Computed values

* NdPO4 in P21/c: revPBE+D3 C33 188 GPa, C44 54.4 GPa, C66 50.6 GPa
* TbPO<sub>4</sub> (terbium(III) phosphate) in #141: BLYP C33 336 GPa, C44 65.3 GPa, C66 18.0 GPa
* delafossite copper(I) chromite: r²SCAN+U C33 495 GPa, C44 32.0 GPa, C66 80.8 GPa [experiment: C33 = 470 GPa (experimental value quoted from Aktas et al.)]
* chalcopyrite ZnSiP2 in I-42d: optB86b-vdW C33 136 GPa, C44 70.7 GPa, C66 68.8 GPa
* tetragonal barium tungsten oxide: SCAN C33 82.5 GPa, C44 29.6 GPa, C66 40.1 GPa
* B1 lead monotelluride: r²SCAN+D3 C33 123 GPa, C44 15.5 GPa, C66 15.5 GPa [experiment: C44 = 14.04 GPa (single crystal, 200 K)]
* RuO2 in Pa-3: AM05 C33 502 GPa, C44 173 GPa, C66 173 GPa [experiment: C44 = 144 GPa (Brillouin scattering)]
* dioptase (CuSiO<sub>3</sub>·H<sub>2</sub>O): rVV10 C33 157 GPa, C44 38.5 GPa, C66 38.0 GPa